Calculated properties

[r2SCAN meta-GGA] (C4H8O2)(Cl2) (space group C2/m): density ρ = 1.54 g/cm³, formation energy with respect to competing phases = 311 meV/atom, crystal binding energy relative to isolated atoms = 3.90 eV/atom
[r2SCAN+rVV10] Cr2S2IBr (space group Pmm2, no. 25): net magnetization = 1.00 μ_B/atom
[r2SCAN meta-GGA] UNS (space group P4/nmm, no. 129): ΔH_f = -1.73 eV/atom
[r2SCAN+U] Ca2FeWO6 (space group P-1, no. 2): density ρ = 5.86 g/cm³, formation energy with respect to competing phases = 56 meV/atom
[r2SCAN meta-GGA] CaSO4 (space group P6_222, no. 180): density ρ = 2.55 g/cm³, formation energy with respect to competing phases = 13 meV/atom, crystal binding energy relative to isolated atoms = 5.11 eV/atom; vs experiment: density = 2.58 g/cm³ (α-CaSO4 III (soluble anhydrite)); CaSO4 (Cmcm): cohesive energy = 2887.8 kJ/mol (298 K, enthalpy of atomisation at 298.15 K)
[r2SCAN meta-GGA] MnFeN2 (space group P-4m2, no. 115): ΔH_f = -0.32 eV/atom
[r2SCAN meta-GGA] Hg7F13 (space group P4/mmm, no. 123): density ρ = 9.46 g/cm³, formation energy with respect to competing phases = 122 meV/atom, crystal binding energy relative to isolated atoms = 2.20 eV/atom, DOS(E_F) = 0.11 per eV per atom
[r2SCAN+rVV10] KHfO2F (space group P4/mmm, no. 123): net magnetization = 0.00 μ_B/atom
[r2SCAN meta-GGA] UGeSe (space group I4/mmm, no. 139): ΔH_f = -1.08 eV/atom
[r2SCAN meta-GGA] D03 FeCo3: site magnetic moment (max.) = 2.94 Bohr magnetons, μ_0M = 2.24 T, absolute DOS spin polarization at E_F = 71 %, energy of the lowest non-ferromagnetic order relative to the ferromagnetic state = 290 meV per magnetic atom
[PBEsol+DMFT at 600 K] BeFeF5 (space group Cmc2_1, no. 36), double counting: following, kelvin: 600: minimum of the magnetic-ion character at the VBM and at the CBM (DMFT, 0 if gapless or if the gap is set by a wide band) = 53 %
[HSE06 hybrid DFT] BaGa2B2O7 (space group Cmcm, no. 63): atomic volume = 12.5 Å^3/atom; vs experiment: volume = 12.36 Å³/atom (diffraction)
[HSEsol] BaMg2Bi2 (space group P-3m1, no. 164): ΔH_f = -0.79 eV/atom
[r2SCAN+U+rVV10] LiTi2Cl6 (space group C2, no. 5): atomic volume = 22.0 Å^3/atom
[RPBE] half-Heusler ScPtSb, compare: mixture: RPBE equilibrium volume = 22.25 Å^3/atom, formation energy computed using the RPBE functional = -1.145 eV/atom
[DD-r2SCANH with spin-orbit coupling] LiCuTiBr6 (space group P1): DD-r²SCANH direct–fundamental gap difference E_g,dir − E_g = 0.13 eV